{"formula": "trigonal hafnium zirconium titanium sulfide HfZrTiS6", "sg": "No. 156", "xc": "r2SCAN+rVV10", "mean density of states in a window of roughly ±0.2 eV centred on EF [states/eV per atom]": 0.291}
{"formula": "Cd5S3SeTe", "sg": "Imm2", "case": "at 6 GPa", "xc": "GGA-PBE", "a-axis length [angstrom]": 4.214, "b [angstrom]": 4.214, "c-axis lattice parameter [angstrom]": 29.22, "mass per unit volume [g/cc]": 5.535, "⟨dNN⟩ [angstrom]": 2.536, "shortest S–neighbor distance in the first coordination shell [angstrom]": 2.502}
{"formula": "trigonal potassium platinum carbide K2PtC2", "sg": "No. 164", "case": "+2% uniaxial strain along [11-20]", "xc": "GGA-PBE", "remark": "without LO-TO splitting", "maximum zone-center phonon frequency (no LO-TO splitting) [cm-1]": 1780, "experimental value": "unstrained K2PtC2 (P-3m1): highest zone-centre phonon 1840 cm⁻¹ (powder, Raman)"}
{"formula": "tetragonal NaBiSSe", "sg": "No. 109", "xc": "GGA-PBE", "hole conductivity effective mass (directional harmonic mean) [mₑ]": 0.146}
{"formula": "monoclinic lanthanum lutetium yttrium oxide La2LuYO6", "sg": "No. 6", "xc": "HSE03", "computed band gap Eg [eV]": 5.2}
{"formula": "trigonal GeSi5", "sg": "No. 156", "xc": "GFN1-xTB (tight binding)", "isotropic shear modulus μ (Hill approximation) [GPa]": 44.38, "polycrystalline Young's modulus (Hill) [GPa]": 113.0, "elastic modulus C11 [GPa]": 149.2, "elastic modulus C12 [GPa]": 53.85, "elastic modulus C13 [GPa]": 46.14, "elastic modulus C33 [GPa]": 156.5}
{"formula": "monoclinic tantalum vanadium oxide TaVO5", "sg": "No. 6", "case": "at 6 GPa", "xc": "HSE", "computed band gap Eg [eV]": 2.0}
{"formula": "cubic Ag-Zn compound AgZn", "sg": "No. 221", "case": "on the lattice of MnZn", "xc": "GGA-PBEsol", "mean density of states in a window of roughly ±0.2 eV centred on EF [states/eV per atom]": 0.215, "⟨vF⟩ [10⁵ m/s]": 15.35}
{"formula": "cubic silver indium iridium oxide AgInIr4O8", "sg": "No. 216", "xc": "SevenNet-0 (machine-learned potential)", "isotropic shear modulus μ (Hill approximation) [GPa]": 9.82, "polycrystalline Young's modulus (Hill) [GPa]": 28.63, "elastic modulus C11 [GPa]": 113.0, "elastic modulus C12 [GPa]": 109.5, "elastic modulus C44 [GPa]": 24.96}
{"formula": "RhRu2", "sg": "P-3m1", "xc": "GGA-PBEsol", "mean density of states in a window of roughly ±0.2 eV centred on EF [states/eV per atom]": 1.083, "⟨vF⟩ [10⁵ m/s]": 5.219}
{"formula": "hexagonal ordered Ge1.5Si1.5N4", "sg": "No. 174", "case": "+1.5% biaxial strain in the (0001) plane, other dimensions held", "xc": "GGA-PBEsol", "remark": "doubtful", "hole conductivity effective mass (directional harmonic mean) [mₑ]": 2.973}
{"formula": "cubic Fe-Ru compound FeRu", "sg": "No. 221", "case": "-1% biaxial strain in the (001) plane", "xc": "GGA-PBEsol", "remark": "doubtful", "average in-plane stress (tensile positive) [GPa]": 0.497}